Calculated properties

With hybrid DFT (HSE06), we obtain for SrSc2TiO6 in P4/mmm, No. 123 (in the unit cell of SrAl2TiO6) a calculated smallest direct gap of 1.029 eV.
With HSE06@PBE, we obtain for MgCd3Te4 in P3m1, No. 156 a calculated smallest direct gap of 1.621 eV.
With PBE+D3(BJ), we obtain for gamma-InSe in R3m, No. 160 a calculated smallest direct gap of 0.278 eV. In experiments on InSe (R3m), the smallest direct gap is 1.35 eV (rhombohedral).
Calculations on a 2D sheet of GeP (under an in-plane biaxial strain of +0.5%) with PBE0@PBE yield a calculated smallest direct gap of 3.160 eV.
Calculations on Al3P2As in Imm2, No. 44 ((001) biaxial strain, ε = +1.6%) with GW (G₀W₀@PBE) yield a calculated smallest direct gap of 2.340 eV.
With hybrid DFT (HSE06), we obtain for ZrO2 in P3121, No. 152 a calculated smallest direct gap of 6.149 eV. Experimentally, ZrO2 (monoclinic, P21/c) has a smallest direct gap of 5.3 eV (electron energy loss spectroscopy).
With B3PW91, we obtain for Sn2S3Te in C2, No. 5 a calculated smallest direct gap of 2.764 eV.
Calculations on B3P2As in I-4m2 (+1% uniaxial strain along [100], other dimensions held) with HSE06@PBE yield a calculated smallest direct gap of 1.781 eV.